First-principles data

- Ag4Ge2S4TeSe (Cm): GGA-PBEsol V/N 24 A^3/atom
- TiIn$_{6}$ (Fm-3m, cubic): rMS-RPBEl V/N 25 A^3/atom
- KNa$_{2}$PO$_{4}$ (I-42m, tetragonal): LAK V/N 14 A^3/atom
- omega-phase niobium metal, -1.5% uniaxial strain along [1-100]: r2SCAN+rVV10 V/N 18 A^3/atom [experiment: unstrained Nb (Im-3m): volume = 17.98 Å³/atom (diffraction)]
- kesterite CZGS (I-4, tetragonal), +1.5% biaxial strain in the (110) plane: HSE V/N 19 A^3/atom
- Pt$_{3}$GeSi$_{2}$ (C222, orthorhombic): r²SCAN (remark: doubtful) V/N 16 A^3/atom
- zinc-blende magnesium selenide (F-43m, cubic): MACE-MPA-0 (machine-learned potential) V/N 27 A^3/atom
- LiHgBr3 (C2/m), +1% biaxial strain in the (001) plane: PBEsol+D3(BJ) V/N 26 A^3/atom